Crystal & Space group & Case & Functional & Remark & Result & lab value \\
\hline
Ir2PtNiSi4 & Pm & +1.2% biaxial strain in the (100) plane & PW91 & - & density of states within about 0.2 eV of the Fermi level 0.173 states/eV per atom & - \\
Co2PtPdSi2 & P-4m2 & +1.5% uniaxial strain along [001] & r²SCAN & - & density of states within about 0.2 eV of the Fermi level 0.486 states/eV per atom & - \\
PtGe3Se3Te & P4/mmm & - & r²SCAN & doubtful & density of states within about 0.2 eV of the Fermi level 0.222 states/eV per atom & - \\
HfN (hafnium(III) nitride) & P63/mmc & +1.6% uniaxial strain along [0001], other dimensions held & GGA-PBE & - & density of states within about 0.2 eV of the Fermi level 0.284 states/eV per atom; energy relative to the unstrained cell 4.899 meV/atom; uniaxial stress, positive in tension 8.613 GPa & - \\
hcp aluminium & - & - & r²SCAN & - & density of states within about 0.2 eV of the Fermi level 0.381 states/eV per atom; mean Fermi velocity 15.35 10⁵ m/s & - \\
Ni4GeSi3 & R3 & +1.5% biaxial strain in the (0001) plane & GGA-PBE & doubtful & density of states within about 0.2 eV of the Fermi level 0.351 states/eV per atom & - \\
PtNi5 & P2/m & - & WC & - & density of states within about 0.2 eV of the Fermi level 1.693 states/eV per atom; spin polarisation near the Fermi level -73.58 %; largest spin moment on one atom 0.737 μB & - \\
ZrWN2 & R-3m & - & optB88-vdW & - & density of states within about 0.2 eV of the Fermi level 0.486 states/eV per atom; mean Fermi velocity 6.008 10⁵ m/s & - \\
Pb5C3Ge2 & P3m1 & at 4.5 GPa & rev-vdW-DF2 & - & density of states within about 0.2 eV of the Fermi level 0.282 states/eV per atom & - \\
TiCo4Al & F-43m & - & r2SCAN+rVV10 & - & density of states within about 0.2 eV of the Fermi level 1.069 states/eV per atom & - \\
Ti3Ir3Ge2Si & P3 & - & optB88-vdW & - & density of states within about 0.2 eV of the Fermi level 0.660 states/eV per atom & - \\
GaInNSb & R3m & - & DFT-LDA & - & density of states within about 0.2 eV of the Fermi level 0.245 states/eV per atom & - \\
PdIn4 & C2/m & - & WC & - & density of states within about 0.2 eV of the Fermi level 0.374 states/eV per atom & - \\
β′-ZnAg & - & - & GGA-PBE & - & density of states within about 0.2 eV of the Fermi level 0.250 states/eV per atom; mean Fermi velocity 14.02 10⁵ m/s; shear modulus (Hill average) 22.88 GPa; Young's modulus (Hill average) 63.41 GPa; elastic constant C11 98.96 GPa; elastic constant C12 89.07 GPa & C11 = 101.9 GPa (ultrasonic pulse-echo data of Matsuo 1980) \\
PtNi3Si4 & Pm & -1.5% biaxial strain in the (001) plane & revPBE & - & density of states within about 0.2 eV of the Fermi level 0.317 states/eV per atom; energy relative to the unstrained cell 5.549 meV/atom; mean in-plane stress, positive in tension -4.403 GPa & - \\
Ti3VC2N2 & Cm & -1.2% biaxial strain in the (001) plane & optB88-vdW & - & density of states within about 0.2 eV of the Fermi level 0.424 states/eV per atom & - \\
Zn3TlPAs2 & P-6m2 & - & TPSS & - & density of states within about 0.2 eV of the Fermi level 0.453 states/eV per atom & - \\
WSi2 (tungsten silicide) & P6/mmm & - & optB88-vdW & - & density of states within about 0.2 eV of the Fermi level 0.406 states/eV per atom; mean Fermi velocity 8.145 10⁵ m/s; energy relative to the P6222 structure 599.8 meV/atom & - \\
AuAg2Bi2 & Cmce & +2.4% biaxial strain in the (100) plane & GGA-PBE & doubtful & density of states within about 0.2 eV of the Fermi level 0.437 states/eV per atom & - \\
MoTi & Pm-3m & on the lattice of NbTi & GGA-PBEsol & - & density of states within about 0.2 eV of the Fermi level 1.925 states/eV per atom; mean Fermi velocity 3.894 10⁵ m/s; shear modulus (Hill average) 11.87 GPa; Young's modulus (Hill average) 34.56 GPa; elastic constant C11 165.3 GPa; elastic constant C12 110.4 GPa & - \\
ZnGeSi2N4 & I-4 & - & vdW-DF-cx & - & density of states within about 0.2 eV of the Fermi level 0.078 states/eV per atom & - \\
Pd2Ni2GeSi3 & Pm & +1% biaxial strain in the (001) plane & DFT-LDA & - & density of states within about 0.2 eV of the Fermi level 0.317 states/eV per atom & - \\
In2O (diindium monoxide) & Pn-3m & - & PBEsol+U & - & density of states within about 0.2 eV of the Fermi level 0.558 states/eV per atom & - \\
Ce2TeS & P4/mmm & -0.5% biaxial strain in the (100) plane & GGA-PBEsol & doubtful & density of states within about 0.2 eV of the Fermi level 3.162 states/eV per atom; spin polarisation near the Fermi level 61.78 % & - \\